r2SCAN gives Rh3Pt4 [Immm] a volume of 14.7 Å³/atom.
r2SCAN predicts that Na2SnBrI3 [I4mm] (at 1.5 GPa) has a hole mass (harmonic mean over directions) of 0.097 m_e.
r2SCAN gives AlN [R3m] a volume of 10.4 Å³/atom. Experiment gives AlN (P63mc) a volume of 10.43 Å³/atom (diffraction).
r²SCAN+D3(BJ) predicts that antimony trichloride [Ama2] (remark: doubtful: it relaxed to a cell whose proportions differ from the given one's by over 8%) has a calculated band gap of 3.67 eV.